{"formula": "VRuPd2", "sg": "P4/mmm", "case": "on the lattice of VRuCo2", "xc": "PET-OMat-S (machine-learned potential)", "elastic modulus C44 [GPa]": 302.8, "ν_H": 0.321, "longitudinal wave speed c_L in a polycrystal [km s⁻¹]": 7.903, "transverse sound velocity v_t of the polycrystalline aggregate [km s⁻¹]": 4.060, "elastic-constant Debye temperature T_D [K]": 594.5}
{"formula": "Rh4Co4Hg4Al3Ga", "sg": "P-43m", "xc": "DFT (PBEsol)", "remark": "doubtful: the average over energy may be far from the value at the Fermi level itself, and can even change the other way", "N(E) within ~0.4 eV of E_F [states/eV per atom]": 0.879}
{"formula": "Re3Pt12Ni", "sg": "P4/mmm", "xc": "MS-PBEl", "magnetic moment [Bohr magnetons per atom]": 0.18}
{"formula": "beta′-molybdic anhydride", "case": "under 3 GPa pressure", "xc": "DFT (PBEsol)", "volume [Å³/atom]": 12.4, "measured": "MoO3 (P21/c) at ambient pressure: volume = 13.34 Å³/atom (diffraction)"}
{"formula": "TiPt2S3Se3", "sg": "P3m1", "xc": "HSE06+D3(BJ)", "remark": "doubtful", "theoretical energy gap [eV]": 0.38}
{"formula": "LaYNi4Ga2", "sg": "P-6m2", "case": "under biaxial strain of +3.6% in the (0001) plane, other dimensions fixed", "xc": "SevenNet-0 (machine-learned potential)", "strain energy [meV per atom]": 26.30, "mean in-plane stress σ_∥ (positive = tensile) [GPa]": 6.340}
{"formula": "GeSi3C3", "sg": "R3m", "xc": "MS-B86bl", "theoretical energy gap [eV]": 0.00}
{"formula": "HfFeRhAl", "sg": "F-43m", "xc": "PBEsol+DMFT", "largest paramagnetic-state d-shell local moment at long times [Bohr magnetons]": 0.104, "highest instantaneous on-site magnetic moment of the d electrons [Bohr magnetons]": 1.637}
{"formula": "Sb2RuTiO6", "sg": "C2/m", "xc": "DFT (PBEsol)", "volume [Å³/atom]": 12.4}
{"formula": "KCoAu3C6N6", "sg": "P312", "xc": "DFT-LDA", "remark": "doubtful: the run may have ended in a false, metastable or unconverged electronic or spin state", "N(E) within ~0.4 eV of E_F [states/eV per atom]": 0.166, "spin polarization P close to the Fermi level [%]": 98.56, "largest local magnetic moment (spin contribution) [Bohr magnetons]": 0.835}
{"formula": "Ba4Hg2AsP3", "sg": "P1", "case": "Cm atomic arrangement with 31% mixed pairs", "xc": "hybrid DFT (HSE06)", "a-axis lattice constant [Å]": 17.78, "unit-cell parameter b [Å]": 4.491, "c lattice constant [Å]": 7.875, "volumetric mass density [g/cm³]": 5.908, "mean nearest-neighbour distance [Å]": 2.881}
{"formula": "FeIr2", "sg": "C2/m", "case": "uud spin arrangement", "xc": "DFT (r2SCAN)", "magnetic moment [Bohr magnetons per atom]": 0.36}
{"formula": "MgCoZn2O6", "sg": "R3", "case": "under 5 GPa pressure", "xc": "DFT (PBEsol)", "theoretical energy gap [eV]": 0.00}
{"formula": "BaVNiP2", "sg": "I-4m2", "case": "-2% (001) biaxial strain", "xc": "DFT (PBEsol)", "out-of-plane strain normal to (001) [%]": 2.064}
{"formula": "diyttrium tricarbide", "sg": "I-43d", "case": "ε_[001] = +0.8%, uniaxial", "xc": "TM", "N(E) within ~0.4 eV of E_F [states/eV per atom]": 0.347}
{"formula": "Ti3Mo2C2N3", "sg": "R3m", "case": "at 5 GPa", "xc": "r²SCAN+SOC", "N(E) within ~0.2 eV of E_F [states/eV per atom]": 0.473}
{"formula": "NaCdCO3F", "sg": "P-6m2", "xc": "DFT (PBEsol)", "remark": "doubtful", "harmonic average of the effective mass of holes over crystal directions [m₀]": 6.253}
{"formula": "ZrSSe", "sg": "Pmn21", "xc": "r²SCAN+D3(BJ)", "conduction-band effective mass [m₀]": 0.68}
{"formula": "ZnHfO3", "sg": "Pnma", "xc": "DFT (PBEsol)", "onset of the high-absorption region (α ≥ 10/μm) [eV]": 4.306, "reflectance at 589 nm [%]": 16.10, "refractive index at a wavelength of 589 nm": 2.340, "k (589 nm)": 0.000, "refractive index at a wavelength of 193 nm": 2.450, "k (193 nm)": 1.487}
{"formula": "Pb2Te3", "sg": "C2/c", "xc": "DFT (PBEsol)", "conduction-band effective mass [m₀]": 0.22}
{"formula": "Ti5In2Sn", "sg": "I4/mmm", "xc": "SevenNet-l3i5 (machine-learned potential)", "ΔE_f [eV per atom]": -0.26}
{"formula": "RhPdIn2", "sg": "P4/mmm", "case": "P4/mmm atomic arrangement with 67% mixed pairs", "xc": "rVV10", "ΔE_f [eV per atom]": -0.39}
{"formula": "chalcopyrite CuBSe2", "xc": "RPA@r²SCAN", "ΔE_f [eV per atom]": -0.27}
{"formula": "CdAl4Sb4Se", "sg": "R3m", "case": "ε_[11-20] = -1.2%, uniaxial", "xc": "TASK", "conduction-band effective mass [m₀]": 0.21}